Computed values

Cu$_2$IrO$_4$ in Fd-3m, #227 by r2SCAN => enthalpy of formation -0.45 eV atom⁻¹
Bi$_2$Fe$_2$O$_5$ in P-3, #147 by r2SCAN+U+rVV10 => enthalpy of formation -1.37 eV atom⁻¹
MnZrF$_8$ in Cmmm, #65 by r2SCAN => crystallographic density D$_x$ 4.05 g/cm^3, ΔE vs. competing phases 100 meV atom⁻¹, crystal binding energy relative to isolated atoms 4.80 eV atom⁻¹
LiCa$_2$CuNi$_6$O$_{16}$ in P1, #1 by r2SCAN+U => shear modulus of elasticity 47 GPa, Young's modulus (Y) 119 GPa
GaAlO$_2$ in R-3m, #166 by r2SCAN => crystallographic density D$_x$ 5.19 g/cm^3, ΔE vs. competing phases 97 meV atom⁻¹, crystal binding energy relative to isolated atoms 5.44 eV atom⁻¹, DOS at E$_F$ 0.01 per eV per atom
Sc$_2$Sn$_3$N$_4$ in R-3m, #166 by r2SCAN+rVV10 => ΔE vs. competing phases 148 meV atom⁻¹, crystal binding energy relative to isolated atoms 5.09 eV atom⁻¹
Pr$_3$Lu$_3$CrSbTe in P-6, #174, double counting: fixed, bands: r2scan, kelvin: 600 by r2SCAN+DMFT at 600 K with a fixed double counting, paramagnetic (remark: 4f levels left out; 4f moments left out) => E$_g$ (DMFT, paramagnetic) 0.0 eV, DMFT mass enhancement 1.38, Sommerfeld constant per formula unit calculated within DMFT 30.8 mJ/(mol K²), long-lived local magnetic moment (DMFT) 1.57 μ_B, equal-time local moment from DMFT 2.71 μ_B
MAX-phase Cr$_2$GaN by r2SCAN => crystallographic density D$_x$ 6.70 g/cm^3, ΔE vs. competing phases 33 meV atom⁻¹, crystal binding energy relative to isolated atoms 4.11 eV atom⁻¹, DOS at E$_F$ 0.48 per eV per atom [observed: density = 6.82 g/cm³ (theoretical density from lattice parameters)]
Bi$_2$VO$_4$ in C2/m, #12 by r2SCAN+U+rVV10 => theoretical bandgap energy 0.00 eV
Na$_2$OsF$_7$ in Fd-3m, #227 by r2SCAN+rVV10 => enthalpy of formation -2.46 eV atom⁻¹
wurtzite AlAs in P6$_3$mc, #186 by r2SCAN => enthalpy of formation -0.62 eV atom⁻¹ [observed: AlAs (zincblende, F-43m): formation enthalpy = -116.3 kJ/mol, or -0.6027 eV/atom (300 K)]
YGeRuO$_6$ in P312, #149 by r2SCAN => shear modulus of elasticity 78 GPa, Young's modulus (Y) 204 GPa
HfV$_2$Co in R3m, #160 by r2SCAN => maximum local magnetic moment 1.46 μ_B, μ$_{0M}$ 0.20 T, absolute DOS spin polarization at E$_F$ 19 %
Ti$_3$MoN$_5$ in C2/m, #12 by r2SCAN => crystallographic density D$_x$ 5.80 g/cm^3, crystal binding energy relative to isolated atoms 6.31 eV atom⁻¹, DOS at E$_F$ 0.222 per eV per atom
ScIn$_3$O$_3$ in C2/m, #12 by r2SCAN => crystallographic density D$_x$ 6.16 g/cm^3, ΔE vs. competing phases 105 meV atom⁻¹, crystal binding energy relative to isolated atoms 4.76 eV atom⁻¹, DOS at E$_F$ 0.13 per eV per atom
Sr$_2$FeCo$_2$NiP$_4$ in P-4m2, #115, double counting: fixed, bands: r2scan, kelvin: 600 by r2SCAN+DMFT at 600 K with a fixed double counting, paramagnetic => E$_g$ (DMFT, paramagnetic) 0.0 eV
VTcO$_4$ in I4$_1$md, #109 by r2SCANh => enthalpy of formation -2.22 eV atom⁻¹
VCr$_2$C in Cmcm, #63, (010) facet, NSP calculation by r2SCAN => work function Φ 4.54 eV
Ba$_2$Sr$_2$Ca(BO$_3$)$_3$Cl in C222$_1$, #20 by DD-RSH-CAM with spin-orbit coupling => theoretical excess of the smallest direct bandgap over the fundamental bandgap at the DD-RSH-CAM level 0.09 eV
Mn3SiO8 in C2/c by r2SCAN+U => magnetization M 0.00 μB per atom
Mn(SCN)2 in C2/m, (111) surface by r2SCAN+rVV10 => surface energy per unit area 0.20 J/m^2
Na$_4$WO$_5$ in P-1, #2 by r2SCAN => K$_0$ 67 GPa
Sr$_2$NiRh$_2$ in P-3m1, #164 by r2SCAN => crystallographic density D$_x$ 5.15 g/cm^3, ΔE vs. competing phases 82 meV atom⁻¹, crystal binding energy relative to isolated atoms 3.95 eV atom⁻¹, DOS at E$_F$ 0.90 per eV per atom
Lu2B4O9 in C2 by DD-r2SCANH with spin-orbit coupling => theoretical bandgap energy 8.62 eV
Ba$_2$CuCoN$_2$ in P2$_1$/m, #11 by r2SCAN => maximum local magnetic moment 1.46 μ_B, μ$_{0M}$ 0.00 T, FM stabilisation energy against the most favourable competing order -6 meV per magnetic atom
K2Cd2OTe2 in I4/mmm by PBEsol => enthalpy of formation -0.83 eV atom⁻¹
CaAs in P-62m, #189 by AFQMC on cohesion (against r2SCAN+rVV10) => AFQMC correction to the cohesive energy -0.34 eV atom⁻¹
AlPO$_4$ in P-4n2, #118 by r2SCAN+rVV10 => average volume per atom 15.9 Å³/atom [observed: AlPO4 (P3121): volume = 12.86 Å³/atom (diffraction)]
wolframite NiWO$_4$ by r2SCAN+U => K$_0$ 175 GPa [observed: bulk modulus = 137 GPa (monoclinic wolframite, powder, high-pressure synchrotron XRD)]
HgCdO$_2$ in C2/m, #12 by r2SCAN+rVV10 => K$_0$ 69 GPa
boron subarsenide (B$_6$As) by derived from diffusion Monte Carlo on cohesion (with LDA's fixed nodes) and from the RPA on formation and cohesion (on r2SCAN's orbitals) => cohesive-energy deficit in the random-phase approximation (RPA) 0.41 eV atom⁻¹
wurtzite ZnTe by DD-RSH-CAM with spin-orbit coupling => theoretical bandgap energy 2.53 eV [observed: ZnTe (P63mc): band gap = 2.3 eV (nanostructure, micro-photoluminescence of single nanowires at room temperature)]